First-principles data

Crystal  Symmetry  Case  experiment  Functional  Remark  Result
Pt₃Ni₅  C2/m  Ni-site Au (Au_Ni) (next to 9 Ni and 3 Pt), 1-in-15 replacement  -  PBEsol+DMFT  -  largest lasting moment of a d shell in the paramagnet 0.470 μB; largest instantaneous moment of a d shell 1.057 μB
HfWO₄  Cmmm  -  -  PBEsol  -  density of states within about 0.2 eV of the Fermi level 0.718 states/eV per atom; shear modulus (Hill average) 79.33 GPa; Young's modulus (Hill average) 215.3 GPa; Poisson's ratio (Hill average) 0.357; longitudinal speed of sound in a polycrystal 5.989 km/s; transverse speed of sound in a polycrystal 2.823 km/s
Co₄PdNi (112̄0) surface  P6̄m2  3.8 Å thick film  -  r²SCAN  -  surface energy 2.28 J/m2
Mg₂ZrTiNi₄Bi₄  I4̄  -  -  PET-OMat-S (machine-learned potential)  -  formation energy -0.29 eV/atom
Ba₄Ga (101) surface  I4/m  11.6 Å thick film  -  WC  -  density of states within about 0.2 eV of the Fermi level 1.257 states/eV per atom
K₂N₂O₅  P1  O-site Se (Se_O) (site 2 of 5), 1-in-20 replacement  -  optB86b-vdW  doubtful: it includes the strain energy of another functional's geometry  substitution energy 2.49 eV
In3Ga2AlAs6  Pmm2  Zn substituting for Ga, 1 in 4  -  LDA  doubtful  substitution energy 0.65 eV
Ta₃VB₄  Cm  -  -  PBEsol  -  density of states within about 0.4 eV of the Fermi level 0.260 states/eV per atom; energy of mixing from TaB and VB in the Cmcm structure 35.31 meV/atom
Hf5Ru4Co  P4/mmm  (110) surface, 4.5 Å film  -  HSE06  doubtful: it includes the strain energy of another functional's geometry  surface energy 2.31 J/m2
La₈Bi₃Te₄Se  R3̄m  neutral Se antisite on the Te site (Se_Te) (site 1 of 2), 32-atom host supercell, chemical potentials taken from the elemental phases  -  OFR2  doubtful: it includes the strain energy of another functional's geometry  formation energy -0.22 eV
VW₈  I4/mmm  -  -  MACE-MPA-0 (machine-learned potential)  -  formation energy -0.05 eV/atom
SiC₂N₄  Pn3̄m  -  -  SCAN+rVV10  -  volume 20.8 Å³/atom
NaAgN₂O₄  Fdd2  neutral O vacancy (V_O) (3-fold site), 32-atom host supercell, chemical potentials taken from the elemental phases  -  r²SCAN  -  formation energy 2.38 eV
Mg2Pt9Ag  P4/mmm  Zn substituting for Mg, 1 in 4  -  SOGGA11  -  density of states within about 0.4 eV of the Fermi level 0.779 states/eV per atom
ordered In₀.₅Al₀.₅Bi (110) surface  I4̄2d  7.0 Å thick film  -  rev-vdW-DF2  -  ionization potential 4.54 eV
lanthanum orthovanadate (001) surface  I4₁/a  8.9 Å thick film  LaVO4 (P21/c): optical gap = 3.4 eV (roughly, from a Tauc plot that assumes an indirect gap, at room temperature, by diffuse reflectance, on a polycrystal)  HISS+SOC  -  calculated band gap 5.28 eV